Calculated properties

When a (110) film of InP (about 10 Å thick, with Sb for the outermost P) is calculated with HSE06@PBE, the computed lowest direct bandgap is 1.073 eV.

We ran hybrid DFT (HSE06) on the (11-20) surface of strontium zinc arsenide SrZn2As2 (P-3m1) (8.5 Å film) and found that its computed lowest direct bandgap is 1.474 eV.

When the InAlAsBi(11-20) surface (R3m) (15.6 Å film) is calculated with RPBE, the computed lowest direct bandgap is 0.393 eV.

We ran HSE06@PBE on monoclinic gallium oxide and found that its computed lowest direct bandgap is 4.024 eV. As measured, Ga2O3 (C2/m) has a smallest direct gap of 4.9 eV (β, ARPES).

We ran DFT (LDA) on the Sn2CGe(11-20) surface (R3m) (7.7 Å film) (remark: doubtful: the gap is so narrow that the bands may be crossed or inverted) and found that its computed lowest direct bandgap is 0.294 eV.

When the (11-20) surface of cesium hexafluorobromate (CsBrF6) (R-3) (8.0 Å film) is calculated with HSE06@PBE, the computed lowest direct bandgap is 5.262 eV.

We ran HSE06@PBE on the diamond cubic silicon(001) surface (Fd-3m) (15.0 Å film, hydrogen-capped) and found that its computed lowest direct bandgap is 1.626 eV. Experiment gives bulk Si (Fd-3m) a smallest direct gap of 3.4 eV (298 K, at Γ).

We ran PW91 on the (11-20) surface of calcium hydride chloride (CaHCl) (P63/mmc) (5.8 Å film) and found that its computed lowest direct bandgap is 2.986 eV.

We ran PBE0@PBE on a sheet of MoSTe (Cm) (2 layers) and found that its computed lowest direct bandgap is 2.137 eV.

When Ga2NP (Pmn21) is calculated with hybrid DFT (HSE06), the computed lowest direct bandgap is 0.332 eV.

We ran HSE06@PBE on the vacancy-ordered double perovskite cesium hexachlorostannate(111) surface (Fm-3m) (6.2 Å film) and found that its computed lowest direct bandgap is 4.370 eV. When bulk Cs2SnCl6 (Fm-3m) is measured, the optical gap is 4.89 eV (powder, diffuse reflectance).

When a sheet of Sb2Se2Te (R3m) (2 layers) is calculated with vdW-DF-cx, the computed lowest direct bandgap is 0.452 eV.

We ran HSE06@PBE on a sheet of Ga2TeSe (P63mc) (1 layer) and found that its computed lowest direct bandgap is 1.927 eV. In experiments on GaTe0.5Se0.5 (alloy, monoclinic, C2/m), the band gap is 1.8 eV (nanostructure, photoluminescence).

When a sheet of lead selenide (PbSe) (Cmcm) (4 layers) is calculated with PBE0@PBE, the computed lowest direct bandgap is 1.969 eV. When bulk PbSe (rocksalt, Fm-3m) is measured, the smallest direct gap is 0.29 eV (300 K).

When the Na6SbBi(11-20) surface (P-6m2) (10.7 Å film) is calculated with DFT-PBEsol, the computed lowest direct bandgap is 0.288 eV.

When the GeSi3(100) surface (Pmn21) (7.8 Å film, hydrogen-capped) is calculated with DFT-PBE, the computed lowest direct bandgap is 2.158 eV.

We ran WC on the (11-20) surface of Ga3P2As (P3m1) (5.8 Å film) and found that its computed lowest direct bandgap is 0.598 eV.

When a sheet of alpha-germanium selenide (Pnma) (2 layers) is calculated with PBE0@PBE, the computed lowest direct bandgap is 2.081 eV. Experimentally, GeSe (Pnma) has a smallest direct gap of 1.52 eV (nanostructure, 4 layers, diffuse reflectance).

We ran vdW-DF-C09 on a sheet of BiSbTe3 (C2/m) (2 layers) and found that its computed lowest direct bandgap is 0.531 eV.

When arsenic triselenide (As2Se3) (C2/m) is calculated with PBE0@PBE, the computed lowest direct bandgap is 1.659 eV. In the lab, As2Se3 (phase not stated) shows a smallest direct gap of 2.2 eV (single crystal, optical absorption and photoconduction).

We ran DFT-PBEsol on the (010) surface of magnesium silicon phosphide (MgSiP2) (Pna21) (4.0 Å film) and found that its computed lowest direct bandgap is 1.671 eV. When bulk MgSiP2 (chalcopyrite, I-42d) is measured, the band gap is 2.34 eV (UV-vis-NIR transmittance).

We ran HSEsol on the lithium calcium nitride Li4CaN2 (I41/amd) and found that its computed lowest direct bandgap is 2.461 eV.

We ran DFT (r2SCAN) on the (100) surface of indium aluminum antimonide In2AlSb3 (I-4m2) (6.8 Å film) and found that its computed lowest direct bandgap is 0.871 eV.

We ran r2SCAN+D4 on wurtzite aluminum arsenide and found that its computed lowest direct bandgap is 2.285 eV. When AlAs (zinc blende, F-43m) is measured, the smallest direct gap is 2.9 eV (photoresponse of surface barrier contact).

We ran DFT-PBEsol on the rutile hafnium oxide(001) surface (8.0 Å film) and found that its computed lowest direct bandgap is 3.274 eV. In the lab, bulk HfO2 (monoclinic, P21/c) shows a smallest direct gap of 5.61 eV (powder, 300 K, diffuse reflectance).

We ran DFT-PBE on the (0001) surface of β-Si3N4 (P63/m) (5.9 Å film) and found that its computed lowest direct bandgap is 2.225 eV. In experiments on bulk Si3N4 (Fd-3m), the band gap is 5.05 eV.

We ran hybrid DFT (HSE06) on the (11-20) surface of sodium lithium sulfide Na3LiS4 (P-6m2) (10.8 Å film) and found that its computed lowest direct bandgap is 2.323 eV.

When the tungsten molybdenum oxide WMoO6 (Pm) is calculated with DFT (r2SCAN), the computed lowest direct bandgap is 2.622 eV.

We ran r2SCAN+D3(BJ)-ATM on the (110) surface of scandium indium nitride Sc4InN5 (I4/mmm) (9.1 Å film) and found that its computed lowest direct bandgap is 1.242 eV.

When the (11-20) surface of Ga2S3 (R-3c) (12.4 Å film) is calculated with HSE06@PBE, the computed lowest direct bandgap is 2.113 eV. Experimentally, bulk Ga2S3 (Cc) has a band gap of 3.2 eV.

When the wurtzite boron phosphide(10-10) surface (13.8 Å film) is calculated with HSE06@PBE, the computed lowest direct bandgap is 2.226 eV. Experimentally, BP (F-43m) has a smallest direct gap of 4.25 eV (film, photo- and electroreflectance).

We ran HSE06@PBE on the chalcopyrite lithium indium diselenide(110) surface (4.2 Å film) and found that its computed lowest direct bandgap is 3.294 eV. Experimentally, bulk LiInSe2 (Pna21) has a band gap of 2.83 eV (300 K, UV-vis-NIR transmission).